First-principles data

Compound, Space group, System, Method, Remark, Result, measured
fluorite-type CoSi2, Fm-3m, at 3 GPa, DFT (r2SCAN), -, mean atomic volume 12.3 Å³ per atom, CoSi2 (Fm-3m) at ambient pressure: volume = 12.87 Å³/atom (diffraction)
ScTaB4, "Pmmm, no. 47", -1% biaxial strain parallel to (001), DFT (PBEsol), -, density of states N(E) averaged over approximately EF ± 0.2 eV 0.114 states/eV per atom, -
thallium carbonate (Tl2CO3), "C2/m, no. 12", +1.5% biaxial strain parallel to (010), DFT (r2SCAN), -, hole conductivity effective mass (directional harmonic mean) 2.381 m_0; total energy per atom referenced to zero strain 0.717 meV/atom; average of the two in-plane principal stresses (tension taken as positive) 0.647 GPa, -
Sr2BiTaO6, Amm2, -, SevenNet-0 (machine-learned potential), -, min. optical phonon freq. at Γ (imag. as negative) -77.29 cm⁻¹, -
Cs2Pt3S2Se2, Fmm2, +3% uniaxial strain along [100], DFT (PBEsol), -, hole conductivity effective mass (directional harmonic mean) 1.022 m_0; total energy per atom referenced to zero strain 3.046 meV/atom; uniaxial stress (tension positive) 1.207 GPa, -
TiVSi2, Pmm2, -, MACE-MPA-0 (machine-learned potential), -, min. optical phonon freq. at Γ (imag. as negative) 82.21 cm⁻¹, -
LaH2F, "P6/mmm, no. 191", -3% [11-20] uniaxial strain, DFT (PBEsol), -, mean atomic volume 16.8 Å³ per atom, -
PtPb4, "P4/nbm, no. 125", "(100) biaxial strain, ε∥ = -2.25%, ε⊥ = 0", DFT (PBE), -, density of states N(E) averaged over approximately EF ± 0.2 eV 0.504 states/eV per atom; total energy per atom referenced to zero strain 9.918 meV/atom; average of the two in-plane principal stresses (tension taken as positive) -2.645 GPa, -
GaBNP, "P-6m2, no. 187", "(0001) biaxial strain, ε∥ = +1%, ε⊥ = 0", PBE+D3(BJ), -, effective mass of electrons 0.23 m_0, -
Ca2Bi2Se5, "P-3m1, no. 164", lattice parameters set to Pb2Bi2Se5 values, DFT (LDA), -, hole conductivity effective mass (directional harmonic mean) 0.386 m_0, -
ordered Zr0.75Ti0.25O2, "R-3m, no. 166", -, DFT (PBEsol), -, ΔEf -3.36 eV per atom, -
rock-salt aluminum nitride, -, -, DFT (PBE), -, theoretical smallest direct gap 5.404 eV, "AlN (F-43m): smallest direct gap = 5.93 eV (film, spectroscopic ellipsometry)"
δ2-molybdenum mononitride, -, -, optB86b-vdW, -, density of states N(E) averaged over approximately EF ± 0.2 eV 0.479 states/eV per atom; Fermi-surface average of vF 6.811 10⁵ m/s, -
TaGa2, "P6/mmm, no. 191", -, DFT (PBE), -, mean atomic volume 16.4 Å³ per atom, -
K4PbCTe, R3m, -, PBE+D3(BJ), doubtful, hole conductivity effective mass (directional harmonic mean) 2.332 m_0, -
breithauptite (NiSb), P63/mmc, -1% uniaxial strain along [0001], DFT (LDA), -, min. optical phonon freq. at Γ (imag. as negative) 136.3 cm⁻¹, -
CsRbPdBr5Cl, "Imm2, no. 44", -, HSE06@PBE, -, theoretical smallest direct gap 1.621 eV, -
cerium tritelluride (CeTe3), -, two-dimensional (2D) nanosheet, DFT (LDA), doubtful, net magnetization 0.17 μB per atom, -
CdI2-type hafnium disulfide, -, -, PET-OMAD-S+D3(BJ) (machine-learned potential), -, mean atomic volume 20.3 Å³ per atom, -
Sn2CSi5, Cmm2, -, DFT (r2SCAN), -, lattice parameter a 7.616 Å; unit-cell parameter b 7.762 Å; lattice parameter c 5.515 Å; ρ 3.971 g/cc; mean nearest-neighbor separation 2.215 Å; shortest bond length from Sn to its first coordination sphere 2.298 Å, -
ordered InSe0.5S0.5, "R3m, no. 160", -, DFT (LDA), doubtful: the gap is so narrow that the bands may be inverted, effective mass of electrons 0.07 m_0, -
Mg7PbSe6Te2, "Amm2, no. 38", -, DFT (PBEsol), -, hole conductivity effective mass (directional harmonic mean) 2.208 m_0, -
InGa2AlSe4, P3m1, +1% biaxial strain in the (0001) plane, DFT (LDA), -, theoretical VBM–CBM gap 0.46 eV, -
MgPd2Sn2, "P4/nmm, no. 129", -, DFT (r2SCAN), doubtful: it includes the strain energy of another functional's geometry, ΔEf -0.30 eV per atom, -